With r2SCAN+rVV10, we obtain for zinc tin nitride (P-6m2, #187) a density of states within about 0.2 eV of the Fermi level of 0.189 states/eV per atom.
Calculations on fluorite-type AuIn<sub>2</sub> (+0.5% (001) biaxial strain) with DFT (PBE) yield a density of states within about 0.2 eV of the Fermi level of 0.352 states/eV per atom, a mean Fermi velocity of 11.42 10⁵ m/s, an energy relative to the unstrained cell of 0.260 meV/atom and a mean in-plane stress, positive in tension of 0.359 GPa.
Calculations on LiV<sub>3</sub>Se<sub>6</sub> (P-3m1, #164) with DFT (PBE) yield a density of states within about 0.2 eV of the Fermi level of 0.551 states/eV per atom, a spin polarisation near the Fermi level of -2.19 % and a largest spin moment on one atom of 0.974 μB.
With DFT (PBEsol), we obtain for CaZn2Sb2 (P-3m1) (at 4 GPa) a density of states within about 0.2 eV of the Fermi level of 0.046 states/eV per atom.
With MS2, we obtain for C16 Zr2Ni (I4/mcm) a density of states within about 0.2 eV of the Fermi level of 1.022 states/eV per atom.
Calculations on NaTiO<sub>2</sub> (R3m, #160) with r2SCAN meta-GGA yield a density of states within about 0.2 eV of the Fermi level of 0.486 states/eV per atom and a mean Fermi velocity of 3.191 10⁵ m/s.
With RPBE, we obtain for Fe<sub>5</sub>Co<sub>4</sub>Ni (Cmmm, #65) (+1.6% (001) biaxial strain) a density of states within about 0.2 eV of the Fermi level of 0.894 states/eV per atom, a spin polarisation near the Fermi level of -70.07 % and a largest spin moment on one atom of 2.781 μB.
Calculations on copper aluminum ditelluride (Amm2, #38) with PBE+D3(BJ) yield a density of states within about 0.2 eV of the Fermi level of 0.243 states/eV per atom and a mean Fermi velocity of 8.676 10⁵ m/s.
With PBE+D3(BJ), we obtain for PtNiS<sub>2</sub> (R3m, #160) a density of states within about 0.2 eV of the Fermi level of 0.577 states/eV per atom and a mean Fermi velocity of 4.980 10⁵ m/s.
With DFT (PBE), we obtain for CsLaSi<sub>4</sub> (Pmmm, #47) a density of states within about 0.2 eV of the Fermi level of 0.296 states/eV per atom.
With PW91, we obtain for rhombohedral Bi (R-3m) (+3% uniaxial strain along [1-100]) (remark: doubtful: this method may have relaxed the cell to another structure than the given one) a density of states within about 0.2 eV of the Fermi level of 0.088 states/eV per atom, an energy relative to the unstrained cell of 2.483 meV/atom and a uniaxial stress, positive in tension of 0.033 GPa.
With r2SCAN meta-GGA, we obtain for CoNbS<sub>4</sub> (P-6m2, #187) a density of states within about 0.2 eV of the Fermi level of 0.720 states/eV per atom.
Calculations on HgZn<sub>2</sub>Sn (F-43m, #216) (at a pressure of 3 GPa) with DFT (PBE) (remark: doubtful) yield a density of states within about 0.2 eV of the Fermi level of 0.354 states/eV per atom.
Experimentally, unstrained LaMn2Si2 (I4/mmm) has an ordered moment of 2.4 μB (for Mn, roughly, the total moment in a canted structure, at 2 K, by neutron diffraction). With DFT (PBEsol), we obtain for LaMn<sub>2</sub>Si<sub>2</sub> (I4/mmm, #139) (+3% (001) biaxial strain) a density of states within about 0.2 eV of the Fermi level of 0.646 states/eV per atom, a spin polarisation near the Fermi level of -24.79 %, a largest spin moment on one atom of 1.768 μB, an energy relative to the unstrained cell of 17.33 meV/atom and a mean in-plane stress, positive in tension of 5.713 GPa.
Calculations on NiPtSe<sub>2</sub> (P-3m1, #164) with DFT (PBE) yield a density of states within about 0.2 eV of the Fermi level of 0.670 states/eV per atom and a mean Fermi velocity of 4.066 10⁵ m/s.
With DFT (PBE), we obtain for MnNi2Zn (Pmmm) (+1.5% shear strain between [010] and [100]) a density of states within about 0.2 eV of the Fermi level of 0.444 states/eV per atom, a mean Fermi velocity of 4.498 10⁵ m/s, a spin polarisation near the Fermi level of 4.73 %, a largest spin moment on one atom of 3.311 μB, an energy relative to the unstrained cell of 0.987 meV/atom and a shear stress of 1.741 GPa.